DFT results

- MgCuAl₂(001) surface in Cmcm, 10.7 Å thick layer: PW91 electronic DOS in a window of about ±0.2 eV centered on the Fermi energy 0.479 states/eV per atom
- W₂MoSi₆(001) surface in C222, 19.9 Å thick layer: rSCAN vacuum work function 4.32 eV
- HfSTe, Bi atom occupying a Te lattice site (Bi_{Te}) in a sheet, x_Bi = 25%: GGA-PBE electronic DOS in a window of about ±0.4 eV centered on the Fermi energy 0.323 states/eV per atom
- Si6CGe5 in Pmm2, neutral C vacancy, 48-atom cell, from the pure elements: GGA-PBE E_form 0.32 eV
- Ba₂ZrSnO₆ in P4/mmm: HSE06 calculated widest DOS gap near the Fermi level EF 4.931 eV, calculated ε(lowest unoccupied) − ε(highest occupied) 4.931 eV; vs lab value: BaZr0.5Sn0.5O3 (alloy, Pm-3m): band gap 4.2 eV (UV-vis diffuse reflectance at room temperature)
- MnAl (manganese aluminum) in P4/mmm, (110) surface, 3.9 Å thick layer: LDA maximum atom-resolved spin moment 3.132 μ_B
- PtNiGeSi in Pmc21, (010) surface, 11.8 Å film: GGA-PBEsol electronic DOS in a window of about ±0.2 eV centered on the Fermi energy 0.489 states/eV per atom
- LiPt₇ in Fm3̄m, Ag atom occupying a Pt lattice site (Ag_{Pt}) (next to 2 Li and 10 Pt), 1 out of 28: PW91 electronic DOS in a window of about ±0.4 eV centered on the Fermi energy 1.007 states/eV per atom
- TaNbO5 in Immm, neutral Ta vacancy, 42-atom cell, from the pure elements: GGA-PBE (remark: doubtful) E_form 16.64 eV
- MnFe₃B₂ in Fmm2: LDA electronic DOS in a window of about ±0.2 eV centered on the Fermi energy 1.044 states/eV per atom, spin polarization around the Fermi energy 34.08 %, maximum atom-resolved spin moment 0.899 μ_B
- WTaO₄ in P4̄2₁m, neutral Ta vacancy defect (Vac_{Ta}), supercell size: 24 atoms: r²SCAN electronic DOS in a window of about ±0.4 eV centered on the Fermi energy 0.338 states/eV per atom
- Mg₂AgCuSb₂ in R3m, neutral Ag vacancy defect (Vac_{Ag}), supercell size: 24 atoms: GGA-PBE mean outward displacement of first-shell atoms from the defect site -0.192 Å, max. displacement of host atoms 0.349 Å
- theta-aluminum(III) oxide, Ga atom occupying an Al lattice site (Ga_{Al}) (6-fold site), 1 out of 12: GGA-PBEsol substitution energy E_sub 3.02 eV
- ZrTi₃Pd₄Sn₄ in P4̄3m: r2SCANh (remark: doubtful: it includes the strain energy of another functional's geometry) mixing enthalpy with respect to F4̄3m TiPdSn and F4̄3m ZrPdSn 11.11 meV/atom
- Hf₂ZrSe₆ in C2/m: MACE-MPA-0+D3(BJ) (machine-learned potential) average volume per atom 24.1 A^3/atom
- Ni (nickel), (110) thin film, approximately 9 Å thick: GGA-PBE electronic DOS in a window of about ±0.2 eV centered on the Fermi energy 1.901 states/eV per atom, spin polarization around the Fermi energy -81.13 %, maximum atom-resolved spin moment 0.753 μ_B
- BiSb in R3m, (11-20) surface, 6.7 Å film: GGA-PBEsol surface energy γ 0.52 J/m2
- ZnGeN₂ (zinc germanium dinitride) in P3m1, neutral H interstitial (Hᵢ), 36-atom cell, μi = μi(pure element): GGA-PBEsol E_form 0.51 eV
- CsBC₇ in Amm2: GGA-PBEsol unit cell dimension a 5.937 Å, lattice constant b 5.057 Å, length of lattice vector c 8.751 Å, D_calc 2.879 g/cm3, nearest-neighbor distance averaged over all atoms 1.640 Å, average nearest-neighbor distance around Cs (CN = 12) 3.321 Å
- Zr₂NiZnGe₂(010) surface in Immm, 7.7 Å thick layer: GGA-PBEsol nearest-neighbor distance averaged over all atoms 2.578 Å, slab thickness d between the centres of the outermost atoms 6.021 Å, shortest interatomic contact 2.475 Å
- Th2Ga in I4/mcm, Zn substituting for Ga, 1 in 8: r2SCAN+D4 electronic DOS in a window of about ±0.4 eV centered on the Fermi energy 0.965 states/eV per atom
- TaMoCN in P-6m2, (11-20) surface, 4.4 Å film: GGA-PBEsol vacuum work function 4.10 eV
- Ge₃Si₃N₈ in Pm, neutral N vacancy defect (Vac_{N}) (site 5 of 8), 28-atom cell, μi = μi(pure element): PET-OMat-S (machine-learned potential) E_form 2.81 eV
- B2AlN3 in I-4m2, (100) surface, 8.2 Å film: PBE+D3(BJ) (remark: doubtful: it includes the strain energy of another functional's geometry) surface energy γ 2.40 J/m2